First-principles data

LaNb3O9 (space group P6_3/m) by HSE06 => calculated band gap 5.06 eV [measured: LaNb3O9 (perovskite): band gap 3.22 eV]
Cs15Na5CoMo9O40 (space group P1) by r2SCAN+U => calculated band gap 0.68 eV
magnesium indium sulfide (space group Pnma) by HSE06 => calculated band gap 2.74 eV
Ca7Ta16TeO48 (space group I4/mmm) by r2SCANh => calculated band gap 1.85 eV
GaMo3Te3 (space group P6_3/m) by r2SCAN+rVV10 => calculated band gap 0.00 eV
HfGeO4 (space group I41/amd) by DD-r2SCANH with spin-orbit coupling => calculated band gap 7.45 eV
Mg3WO6 (space group R-3) by DD-RSH-CAM with spin-orbit coupling => calculated band gap 6.24 eV
indium monosulfide (space group Pbca) by DD-r2SCANH with spin-orbit coupling => calculated band gap 2.93 eV [measured: InS (Pnnm): band gap 1.9 eV (single crystal, 300 K, optical measurements)]